First-principles data

HSE06 predicts that Ga substituting for Pt in Pt2NiAl3 (space group P-4m2) (1 in 8) has a DOS near E_F (about ±0.4 eV) of 0.386 states/eV per atom.
r²SCAN predicts that Ta3Nb2Pt (space group Cmmm) has a volume of 17 Å³ per atom.
r²SCAN predicts that Nb2PtS8Ti (space group P3m1, #156) has a DOS near E_F (about ±0.4 eV) of 0.370 states/eV per atom.
r²SCAN predicts that the neutral Li interstitial (Li_i) in AsFeO4 (space group P-1, #2) (supercell of 36 atoms) (remark: doubtful) has a net magnetic moment of the simulation cell (spin only) of 0.176 μ_B and a largest single-site spin moment (m_max) of 3.949 μ_B.
BEEF-vdW predicts that the (11-20) surface of Rb2KAt3 (space group P-3m1) (10.4 Å film) (remark: doubtful: it includes the strain energy of another functional's geometry) has a surface energy γ of 0.2 J/m2.
BEEF-vdW predicts that the GeSb2Ti5 (101) surface (space group I4/mcm, #140) (thickness t = 4.6 Å) has a DOS near E_F (about ±0.2 eV) of 1.353 states/eV per atom.
r²SCAN predicts that a neutral F vacancy in AgF2H (space group R-3m) (32-atom cell) (remark: doubtful: the moment doesn't fit the electron count, so bands are partly filled on this k-mesh) has a calculated largest gap near E_F of 0.966 eV and a calculated occupied-unoccupied gap of 0.000 eV.
r²SCAN predicts that the Hf2N (10-10) surface (space group P-3m1, #164) (thickness t = 11.1 Å) has a DOS near E_F (about ±0.2 eV) of 0.853 states/eV per atom.
HSE06 predicts that O10SeSn2Te (space group C2, #5) (remark: doubtful: two programs disagree under PBEsol) has a calculated electronic band gap of 3.2 eV.
PBEsol predicts that neutral Br on the Hg site (BrHg) in Br4HgPb2 (space group C2/m, #12) (35-atom cell, chemical potentials of the pure elements) has an energy of formation of 0.0 eV.
PBEsol+DMFT predicts that Ir3Ni4 (space group I4/mmm, #139) has a calculated electronic band gap of 0.0 eV.
PBEsol gives Sc2GaAl2N5 (space group R-3m) a formation enthalpy of -1.3 eV/atom.
HSE06 gives the ordered Hg0.75Zn0.25S (010) surface (space group Cm, #8) (thickness t = 4.0 Å) a surface energy γ of 0.2 J/m2.
PBEsol predicts that Ag3Au4 (space group Immm, #71) has a lowest zone-centre optic mode frequency (negative when imaginary) of 36.32 cm^-1.
HSE06+D3(BJ) predicts that ordered Hf0.25Zr0.25Ti0.5Te2 (space group C2/m, #12) (remark: doubtful) has a DOS near E_F (about ±0.4 eV) of 0.227 states/eV per atom.
PET-MAD-S 1.6 (machine-learned potential) gives the Al2Pd5 (001) surface (space group C2/c, #15) (thickness t = 7.1 Å) a surface energy γ of 1.7 J/m2.
LDA gives a (010) film of NbMo4 (about 9 Å thick ({110} on the underlying cubic axes), with W for the outermost Mo) a work function of 4.7 eV.
r²SCAN gives the neutral C interstitial (C_i) in Fe3Sn7 (space group Im-3m, #229) (Sn-rich case, periodic cell with 40 atoms) an energy of formation of 2.3 eV.
rVV10 gives a sheet of Hf2ZrS3Se3 (space group P31m) (3 layers) (remark: doubtful) an ionisation energy of 5.9 eV.
rev-vdW-DF2 gives an Al dopant on a Sn site (Al_Sn) in S2Se2SnV (space group P-3m1, #164) (1 of 4 replaced) a DOS near E_F (about ±0.4 eV) of 0.473 states/eV per atom, a spin polarization near the Fermi level of 39.99 %, a net magnetic moment of the simulation cell (spin only) of 3.424 μ_B and a largest single-site spin moment (m_max) of 0.983 μ_B.
rev-vdW-DF2 gives the Nb2Ru3Ti (10-10) surface (space group P-3m1, #164) (thickness t = 11.4 Å) a DOS near E_F (about ±0.2 eV) of 0.841 states/eV per atom.
r²SCAN gives a Si dopant on a Ga site (SiGa) (next to 4 Cu, 9 Ga and 1 Sc) in Cu5Ga7Sc (space group Cm, #8) (1 of 14 replaced) an energy of substitution of 0.6 eV.
HISS predicts that the AuBa4Pd (001) surface (space group C2/c, #15) (thickness t = 9.5 Å) has a DOS near E_F (about ±0.2 eV) of 0.803 states/eV per atom.
LDA gives a two-dimensional structure of 1T-HfSe2 (4-layer slab) a calculated smallest valence-to-conduction band gap at the same k-point of 1.291 eV. As measured, bulk HfSe2 (1T, P-3m1) has a smallest direct gap of 2.02 eV (reflectivity).
SevenNet-l3i5 (machine-learned potential) predicts that Bi substituting for Nb in rock-salt NbC (space group Fm-3m) (1 in 16) has an energy of substitution of 7.2 eV.
HSE06 predicts that the Au2Si2Th (100) surface (space group I4/mmm, #139) (thickness t = 6.5 Å) has a calculated electronic band gap of 0.0 eV.
SevenNet-l3i5 (machine-learned potential) predicts that the neutral H interstitial (H_i) in Ge3Sc5 (space group Fmmm, #69) (Ge-rich case, periodic cell with 32 atoms) has an energy of formation of -1.4 eV.
PBEsol predicts that a neutral Ce vacancy defect (VCe) in B2CeCo3 (space group P6/mmm, #191) (36-atom cell, chemical potentials of the pure elements) has an energy of formation of 3.5 eV.
r²SCAN gives a Cl dopant on a S site (ClS) (site 3 of 4) in NbS2Se2W (space group Cm, #8) (1 of 8 replaced) (remark: doubtful: the average over energy may be far from the value at the Fermi level itself, and can even change the other way) a DOS near E_F (about ±0.4 eV) of 0.349 states/eV per atom.
PBEsol predicts that bixbyite In2O3 (space group Ia-3) has a formation enthalpy of -1.6 eV/atom. Experimentally, it has a formation enthalpy of -925.79 kJ/mol (cubic, 298.15 K).
r²SCAN predicts that Co substituting for Ge in Zr3GeO8 (space group I-42m) (1 in 4) (remark: doubtful: two programs disagree under PBEsol) has an energy of substitution of 3.6 eV.
HISS gives the CoFe3Pt4 (110) surface (space group P4/mmm, #123) (thickness t = 7.6 Å) a calculated electronic band gap of 0.0 eV.